crystal; space group; case; functional; remark; result; experiment
TlSe-type GaInTe2; -; Ni substituting for Ga (NiGa), 1 in 8; PBEsol+DMFT; -; "maximum long-time d-shell magnetic moment in the paramagnetic phase 0.787 μ_B; maximum short-time (τ = 0) d-shell moment 1.038 μ_B"; -
AuPdZr4; P4/mmm; (110) face, 7.0 Å film; r2SCAN+D3(BJ)-ATM; doubtful: it includes the strain energy of another functional's geometry; surface energy γ 2.05 J/m2; -
NiLaSiN; P4/nmm; neutral Si on the Ni site (SiNi), 32-atom cell, from the pure elements; r2SCAN+rVV10; -; formation energy E_f 0.45 eV; -
AlGa2Fe6; C2/m; (100) face, 5.9 Å film; HSE06; -; "density of states within about 0.2 eV of the Fermi energy 0.251 states/eV per atom; spin polarisation near the Fermi level -12.27 %; maximum atom-resolved spin moment 3.287 μ_B"; -
ZnNdAsO; P4/nmm; (100) face, 4.0 Å film; EV93; -; VBM depth below vacuum 3.80 eV; -
Ga4NP3; P3m1; neutral P-on-Ga antisite (site 2 of 4), 32-atom cell, from the pure elements; r2SCAN+D3(BJ); doubtful: it includes the strain energy of another functional's geometry; formation energy E_f 1.76 eV; -
Ti2CuO5; C2/c; neutral O vacancy (VO) (3-fold site), 32-atom cell, from the pure elements; r2SCAN; -; formation energy E_f 3.71 eV; -
Co6IrTa; P4/mmm; neutral Ir on the Ta site (IrTa), 32-atom cell; r2SCAN; -; "average outward displacement of the defect's nearest neighbors -0.035 Å; maximum host-atom displacement 0.056 Å"; -
Pb7S5SeTe; Cm; neutral Cu interstitial (Cu_i), 42-atom cell, from the pure elements; HSE06; doubtful: it includes the strain energy of another functional's geometry; formation energy E_f 1.00 eV; -
ZnIrMg4; I4/mcm; Co substituting for Ir (CoIr), 1 in 8; PBEsol; -; ΔE_sub 1.40 eV; -
orthorhombic CaGe2O5; -; B substituting for Ge (BGe) (5-fold site), 1 in 8; PBEsol; -; "M_tot per cell 1 μ_B; maximum atom-resolved spin moment 0.425 μ_B"; -
Cr3Zn2O8; C2/m; (100) face, 4.7 Å film; r2SCAN; -; net magnetization 0.46 Bohr magnetons per atom; -
Ti3NbC2N2; Cmmm; neutral C vacancy, 32-atom cell; HSE06; -; density of states within about 0.4 eV of the Fermi energy 0.304 states/eV per atom; -
PdPtS4; C2/m; -; rVV10; -; bulk elastic modulus 54 GPa; -
Ru2Ti3; P4/mmm; (110) face, 8.6 Å film; HSE12; -; calculated electronic band gap 0.00 eV; -
Cu2GeS2Te; Imm2; (100) face, 5.9 Å film; PET-OMat-S (machine-learned potential); -; surface energy γ 0.32 J/m2; -
Ni2YCaAs2; P-3m1; La substituting for Ca (LaCa), 1 in 4; PBEsol; -; density of states within about 0.4 eV of the Fermi energy 0.525 states/eV per atom; -
cubic magnesium silicide; -; -; r2SCAN; -; volume per atom 21.2 A^3/atom; volume = 21.34 Å³/atom (diffraction)
Tl2ZrBr6; R-3; sheet, 1 layer; HSE06; -; VBM depth below vacuum 7.37 eV; -
stannite Cu2ZnGeSe4; I-42m; Mg substituting for Zn, 1 in 4; r2SCAN0; -; calculated gap between the highest occupied and lowest unoccupied levels 1.730 eV; -
Ti6RhNi5; C2/m; (100) surface, 19.1 Å film; r2SCAN; doubtful: it includes the strain energy of another functional's geometry; surface energy γ 1.98 J/m2; -
Pt3SSe3Te2; Cm; neutral Te on the Se site (TeSe) (site 1 of 3), 27-atom cell, from the pure elements; r2SCAN+D3(BJ); -; formation energy E_f 0.27 eV; -
MgScPd4Ga2; R-3m; (10-10) surface, 6.4 Å film; r2SCAN; -; density of states within about 0.2 eV of the Fermi energy 0.474 states/eV per atom; -
InAu2La; P63/mmc; (10-10) face, 12.5 Å film; r2SCAN+D4+SOC; -; calculated electronic band gap 0.00 eV; -